Computed values

Within r2SCAN+rVV10, Ba substituting for Ti in Ti2C (Fd-3m) (3.12% Ba) is found to have a mean density of states in a window of roughly ±0.4 eV centred on E<sub>F</sub> of 0.523 states/eV per atom.
a CaAu<sub>2</sub>GaAl(100) slab (I-4m2, #119) (8.3 Å film) was studied in HSE06, where its workfunction equals 3.91 eV.
Within r2SCAN, an Y<sub>2</sub>LuScO<sub>6</sub>(010) slab (P2<sub>1</sub>/c, #14) (8.2 Å film) is found to have a surface energy per unit area of 1.49 J m⁻².
a BaOsF<sub>6</sub>(11-20) slab (R-3m, #166) (11.3 Å film) was studied in HISS, where its calculated energy gap equals 2.84 eV.
Within PET-OMat-S (machine-learned potential), BiInO3 (Pna21) is found to have an average volume per atom of 14.6 Å³/atom. In experiments on it, the volume is 13.99 Å³/atom (diffraction).
Within PBEsol, the Ru<sub>Al</sub> defect in AlN (1 in 36) is found to have a total magnetic moment per cell of 1 Bohr magnetons and a maximum site-projected spin moment of 0.475 Bohr magnetons.
Within PBEsol, the V<sub>Ca</sub>[0] defect in nordenskiöldine (CaB<sub>2</sub>SnO<sub>6</sub>) (40-atom cell) is found to have a total magnetic moment per cell of 2 Bohr magnetons and a maximum site-projected spin moment of 0.110 Bohr magnetons.
Sr<sub>8</sub>Pt<sub>4</sub>Cu<sub>12</sub>PbAs<sub>15</sub> (I-4m2, #119) was studied in r2SCAN+rVV10, where its mean density of states in a window of roughly ±0.4 eV centred on E<sub>F</sub> equals 0.360 states/eV per atom.
Within r2SCAN+rVV10, La<sub>2</sub>TiIr<sub>4</sub>Ge<sub>3</sub> (C222, #21) is found to have a mean density of states in a window of roughly ±0.4 eV centred on E<sub>F</sub> of 0.624 states/eV per atom.
Within r2SCAN, Mg<sub>5</sub>Rh<sub>4</sub>Pd (P4/mmm, #123) is found to have a heat of formation of -0.55 eV atom⁻¹.
Within LDA, Tl substituting for In (site 1 of 4) in In4GaAlSb6 (C2) (1 in 12) (remark: doubtful: the cells may differ in a second way, such as a distortion that only some of them made, so their differences needn't come from the stated change) is found to have a mean density of states in a window of roughly ±0.4 eV centred on E<sub>F</sub> of 0.413 states/eV per atom.
Within vdW-DF-C09, the Li<sub>i</sub>[0] defect in Ba<sub>2</sub>SiS<sub>4</sub> (P2<sub>1</sub>/m, #11) (28-atom cell) (remark: doubtful: the cell may not be fully relaxed) is found to have a calculated width of the largest electronic gap close to E<sub>F</sub> of 2.806 eV.